Simulation summary

Crystal	Space group	Case	Method	Result	expt.
AgHg2GaO4	P2/m	-	mBJ	computed band-gap energy 0.55 eV	-
lead titanium tin oxide Pb$_2$TiSnO$_6$	Pmm2, orthorhombic	+2.4% biaxial strain in the (001) plane, other dimensions held	PBEsol	computed band-gap energy 1.80 eV	-
GaAlS3	C2/m	-	PBE	density 3.306 g cm⁻³; average nearest-neighbor distance 2.317 Å; cell parameter a 15.51 Å; cell length b 3.643 Å; cell length c 7.035 Å; conventional unit cell angle β 102.9 °	-
δ-WN	P-6m2	+1% biaxial strain in the (0001) plane	PBEsol	V/N 10.2 A^3/atom	unstrained WN (P-6m2): volume 10.23 Å³/atom (diffraction)